DFT results

Formula, Symmetry, System, experimental value, Method, Atomic volume [Å³ per atom]
ZnSiP₂, "Pna2₁, orthorhombic", -, -, HSE06, 19.1
B1 NbC, -, -, volume 11.16 Å³/atom (diffraction), MACE-MPA-0 (machine-learned potential), 11.4
In₅BN₅P, "Cm, monoclinic", -, -, PBEsol, 15.1
Ti₂TaW₆, "C2/m, monoclinic", -, -, HSE06, 16.0
Mo₃InC₂, "P6₃/mmc, hexagonal", -, -, r2SCAN, 13.2
ZnSe, R3m, -, ZnSe (F-43m): volume 22.76 Å³/atom (diffraction), HSE06, 23.1
Sr2HfSnO6, C2/m, at 10 GPa, -, SevenNet-0 (machine-learned potential), 13.0
Co₄PtAl₅, "P4/mmm, tetragonal", -1.6% (001) biaxial strain, -, SG4, 11.7